NaMg2AlS4 in I-42m, biaxial ε_∥ = +2.4%, (100) plane; r²SCAN+D3(BJ); static dielectric constant ε_0: 6
Ta2HfSi6 in C222; hybrid DFT (HSE06); calculated E_gap: 0.0 eV
TiPt2Al in Fm-3m; hybrid DFT (HSE06) (remark: without LO-TO splitting); maximum zone-center phonon frequency (no LO-TO splitting): 276 cm⁻¹
Y4FeRuNi2 in I4/mmm; rSCAN; density of states N(E) averaged over approximately E_F ± 0.4 eV: 0.503 states/eV per atom
AcSCl in F-43m; r²SCAN+D4; static dielectric constant ε_0: 12
D022 TaAl3; EAM (force field); V/N: 17 A^3/atom [measured: volume = 15.75 Å³/atom (293 K, diffraction)]
Cd2HgZnTe4 in Pmm2; N12 (remark: without LO-TO splitting); maximum zone-center phonon frequency (no LO-TO splitting): 166 cm⁻¹
BaHfSb2O8 in C2/m; DFT (r2SCAN); density ρ: 5.560 g cm⁻³; mean distance to the closest neighbouring atom: 1.956 Å; cell length b: 5.943 Å; c: 7.986 Å; interaxial angle β in the conventional cell: 93.42 °; mean distance between the antimony site and the 4 closest atoms: 1.875 Å
Cs2AcLaTeS3 in Pm, in the Cs2AcLaSeS3 lattice; DFT (PBEsol); calculated minimum direct band gap: 1.722 eV
Ti2Ru3In in P4/mmm; PET-MAD-S 1.6 (machine-learned potential) (remark: without LO-TO splitting); maximum zone-center phonon frequency (no LO-TO splitting): 382 cm⁻¹
NaSrAlF6 in P312; SCAN; calculated E_gap: 7.6 eV
Co3Si in P63/mmc, biaxial ε_∥ = +3%, (10-10) plane; DFT (r2SCAN); V/N: 11 A^3/atom